Task: estimate the CHGNet 0.3.0 (machine-learned potential) result for RbZnAuTe$_2$ [Cmme] (+2.4% biaxial strain in the (010) plane).
Answer: volume 36.3 Å³ per atom

Task: estimate the HSE12s result for YbNiIn2 [Cmcm] (-2% uniaxial strain along [010]).
Answer: calculated band gap 0.00 eV

Task: estimate the MACE-MPA-0 (machine-learned potential) result for K$_3$CeAs$_2$S$_8$ [P2$_1$/c] (remark: without LO-TO splitting).
Answer: highest zone-center phonon frequency 406 cm⁻¹

Task: estimate the DFT-PBEsol result for BaNiCu$_2$ [R3m] (+1% biaxial strain in the (0001) plane).
Answer: density of states within about 0.2 eV of the Fermi level 0.561 states/eV per atom, mean Fermi velocity 4.903 10⁵ m/s, energy relative to the unstrained cell 2.175 meV/atom and mean in-plane stress, positive in tension 1.852 GPa

Task: estimate the DFT-PBEsol result for Ba$_2$YInAg$_2$S$_2$Se$_4$ [C2/m] (+1.5% uniaxial strain along [100], other dimensions held).
Answer: hole mass (harmonic mean over directions) 0.419 m_e, energy relative to the unstrained cell 1.209 meV/atom and uniaxial stress, positive in tension 1.039 GPa

Task: estimate the PET-OMat-S (machine-learned potential) result for FeMn2PtNi4 [Pmmm] (remark: not the ground state).
Answer: formation energy -0.13 eV per atom

Task: estimate the rev-vdW-DF2 result for LiLuNiPb [F$\bar{4}$3m] (+1.5% biaxial strain in the (001) plane) (remark: doubtful: the gap is so narrow that the bands may be inverted).
Answer: mean electron effective mass 0.65 electron masses

Task: estimate the DFT-HSE06 result for CsCo$_2$Se$_2$ [I4/mmm].
Answer: density of states within about 0.2 eV of the Fermi level 0.262 states/eV per atom, spin polarisation near the Fermi level -47.35 % and largest spin moment on one atom 2.270 μB
As measured, it has an ordered moment of 0.52 μB (single crystal, for Co, SQUID-VSM magnetisation).

Task: estimate the DFT-HSE06 result for Rh8Ge [I4/mmm] (+3% biaxial strain in the (110) plane, other dimensions held).
Answer: density of states within about 0.2 eV of the Fermi level 1.073 states/eV per atom

Q: What does r2SCAN+D4 give for BaSrCuAsO [Cm]?
A: The volume is 22.7 Å³ per atom.

Q: What does MACE-MPA-0 (machine-learned potential) give for BaMn$_2$Si$_2$ [I4/mmm] (remark: doubtful: it relaxed to a cell whose proportions differ from the given one's by over 8%)?
A: The volume is 20.4 Å³ per atom.

Q: What does AM05 give for RuAl$_2$ [Cmcm]?
A: The density of states within about 0.2 eV of the Fermi level is 0.359 states/eV per atom and the energy relative to the Fddd structure is 84.65 meV/atom.

Task: estimate the PBEsol+D3(BJ) result for C17H22B10 [P-1] (at 1.5 GPa) (remark: doubtful).
Answer: hole mass (harmonic mean over directions) 3.225 m_e

Task: estimate the DFT-PBEsol result for HfSb [P213].
Answer: density 11.59 g/cm³, mean distance to the nearest neighbour 2.894 Å, lattice constant a 5.562 Å and mean distance from the Hf site to its 13 nearest neighbours 3.183 Å
In experiments on HfSb (P213), a = 5.59 Å (FeSi type (B20)).

Task: estimate the DFT-PBEsol result for RhCo$_3$Ni [Imm2].
Answer: density 10.13 g/cm³, mean distance to the nearest neighbour 2.418 Å, lattice constant a 2.532 Å, lattice constant b 3.496 Å, lattice constant c 12.54 Å and mean distance from the Rh site to its 12 nearest neighbours 2.539 Å

Task: estimate the DFT-PBEsol result for RuAuF$_6$ [P$\bar{3}$1c].
Answer: elastic constant C11 24.62 GPa, elastic constant C12 12.54 GPa, elastic constant C13 15.46 GPa, elastic constant C33 30.73 GPa, elastic constant C44 -4.04 GPa and largest spin moment on one atom 1.574 μB